DFT results

GGA-PBEsol gives the (001) surface of rock-salt SrS (Fm-3m) (9.0 Å film) a calculated band gap of 2.44 eV. As measured, bulk SrS (Fm-3m) has a band gap of 4.32 eV (an indirect gap, at an unstated temperature).

r²SCAN predicts that a (10-10) thin film of Sc1 Zn6 Zr2 (film thickness ca. 13 Å, Miller–Bravais indices {11-20} in the hexagonal parent, Mg substitution at the outermost Zn positions) has a near-Fermi-level density of states (DOS, window half-width ≈ 0.2 eV) of 0.771 states/eV per atom.

r²SCAN+SOC gives the Au1 Pd4 Sn1 (100) surface (C2/m) (slab thickness = 16.7 Å) a near-Fermi-level density of states (DOS, window half-width ≈ 0.2 eV) of 0.443 states/eV per atom.

r²SCAN gives the (110) surface of Al2PAs (I-42d) (3.9 Å film) a specific surface energy of 0.75 J/m2.

GGA-PBEsol predicts that a (0001) thin film of Ag3 Ga2 (about 11 Å thick, with tin in place of the outermost gallium) has a calculated band gap of 0.00 eV.

OFR2 gives Ti4TaW13 (Cm) (far pair) a near-Fermi-level density of states (DOS, window half-width ≈ 0.4 eV) of 0.787 states/eV per atom.

r²SCAN predicts that Pb on the In site (Pb<sub>In</sub>) (site 2 of 4) in Al1 Ga1 In4 Sb6 (Pmm2) (substituted fraction x = 1/8) has a unit-cell parameter a of 5.575 Å, a b-axis length of 5.932 Å, a lattice parameter c of 9.599 Å, a mean distance between the dopant and its 8 nearest neighbours of 3.287 Å and a ΔV<sub>atom</sub>/V<sub>atom</sub> of 0.979 %.

r²SCAN predicts that Fe1 Mg4 Pd4 Pt5 (Cc) (far configuration) has a near-Fermi-level density of states (DOS, window half-width ≈ 0.4 eV) of 0.510 states/eV per atom, a spin polarization P close to the Fermi level of -23.67 %, a net spin magnetisation per cell of 8.038 μ_B, a highest spin moment of any atom of 3.475 μ_B and a pair binding energy (negative = bound) of 0.155 eV.